Simulation summary

SrC2-I by PET-OMat-S (machine-learned potential) → average volume per atom 19.2 Å³ per atom; vs measured: volume 19.09 Å³/atom (diffraction)
ZnBiS (#62) by PET-OMat-S (machine-learned potential) → average volume per atom 27.7 Å³ per atom
Pb4SnSe5 (#139), -1.6% uniaxial strain along [001] by DFT-PBE → average volume per atom 29.2 Å³ per atom
Zr2SiN3 (P-3m1) by MACE-MPA-0 (machine-learned potential) → average volume per atom 10.9 Å³ per atom
cubic perovskite SrZrO3 by rigid-ion Morse (force field) → average volume per atom 14.4 Å³ per atom; vs measured: SrZrO3 (Pnma): volume 13.79 Å³/atom (diffraction)
delta-HAlO2 (#31) by DFT-PBE → average volume per atom 7.3 Å³ per atom; vs measured: volume 7.05 Å³/atom (diffraction)
ordered Ge0.5Si0.5O2 (#65), +2.4% biaxial strain in the (001) plane by PET-OMAD-S (machine-learned potential) → average volume per atom 8.9 Å³ per atom
ZrTaC2 (#166) by PET-MAD-S 1.6 (machine-learned potential) → average volume per atom 12.0 Å³ per atom
high quartz (SiO2), +0.5% uniaxial strain along [1-100] by BKS (force field) → average volume per atom 13.8 Å³ per atom; vs measured: unstrained SiO2 (P6222): volume 13.23 Å³/atom (diffraction)
B2 ZrPt by MACE-MPA-0 (machine-learned potential) → average volume per atom 19.0 Å³ per atom; vs measured: volume 18.13 Å³/atom (diffraction)
HgCdSnSe2S2 (#5) by PET-OMAD-S (machine-learned potential) → average volume per atom 27.2 Å³ per atom
Mo2TiN3 (#164), at 1.5 GPa by DFT-PBEsol → average volume per atom 9.6 Å³ per atom
ordered Ge2.5Si0.5N4 (#166) by DFT (LDA) → average volume per atom 9.4 Å³ per atom
MgCdHg3ZnTe6 (#1), +1.2% uniaxial strain along [010] by DFT-r2SCAN → average volume per atom 34.1 Å³ per atom
Al2NP (R3m) by DFT-PBEsol → average volume per atom 15.0 Å³ per atom
La2PtAlSn2 (#44) by DFT-PBE → average volume per atom 26.9 Å³ per atom
Pd6GeSi2 (#189), +2% biaxial strain in the (0001) plane by DFT-PBEsol → average volume per atom 14.2 Å³ per atom
La2TiNbO7 (#40) by MACE-MPA-0 (machine-learned potential) → average volume per atom 14.5 Å³ per atom
BaSrTi2O6 (#38) by DFT-PBE → average volume per atom 12.9 Å³ per atom
HfZrTi2Se8 (Cmm2) by DFT-PBE → average volume per atom 24.9 Å³ per atom
GeBiSb3Te7 (P3m1) by DFT (LDA) → average volume per atom 30.3 Å³ per atom
tetragonal BaTiO3 (#99), -0.75% biaxial strain in the (100) plane by DFT-PBE → average volume per atom 13.4 Å³ per atom; vs measured: unstrained BaTiO3 (P4mm): volume 12.81 Å³/atom (298 K, diffraction)
Li2AgSn (#216) by PET-MAD-S 1.6 (machine-learned potential) → average volume per atom 17.5 Å³ per atom; vs measured: volume 17.58 Å³/atom (diffraction)
W7Mo (C2/m), -1.6% uniaxial strain along [010] by DFT-PBE → average volume per atom 16.0 Å³ per atom
Mg2In2O5 (P63/mmc), -2% biaxial strain in the (11-20) plane by DFT-r2SCAN → average volume per atom 12.7 Å³ per atom
PtBiSb (#146) by DFT-PBE → average volume per atom 25.5 Å³ per atom
CuH4GaO4 (#10) by PBE+D3(BJ) → average volume per atom 8.5 Å³ per atom
CoAg (#187) by DFT-PBE → average volume per atom 14.6 Å³ per atom
As3SbSeTe5 (Cm) by DFT-PBE → average volume per atom 30.0 Å³ per atom
rock-salt PbTe (#225) by DFT-PBE → average volume per atom 35.4 Å³ per atom; vs measured: volume 33.36 Å³/atom (120 K, diffraction)
Ga2AlAsSb2 (P3m1) by PBE+D3(BJ) → average volume per atom 26.7 Å³ per atom
IrNiGe2 (#11) by DFT-PBEsol → average volume per atom 14.5 Å³ per atom